Within SevenNet-0 (machine-learned potential), 6H-SiC (input structure: variant 2 in space group P63mc) is found to have a V/N of 10.5 Å³/atom. In the lab, SiC (P63mc) shows a volume of 10.36 Å³/atom (6-layer polytype, diffraction).
MgCd4ZnTe6 (Cm, monoclinic) (+0.5% equibiaxial strain in (001)) was studied in r2SCAN meta-GGA, where its V/N equals 34.0 Å³/atom.
Within DFT (PBE), YPb2 (P6/mmm) (remark: doubtful) is found to have a DOS at EF of 0.593 states/eV per atom.
Within DFT (PBEsol), Ta5NbN6 (R3, rhombohedral) (pressurized to 6 GPa) is found to have a ΔV/V0 of -2.274 %.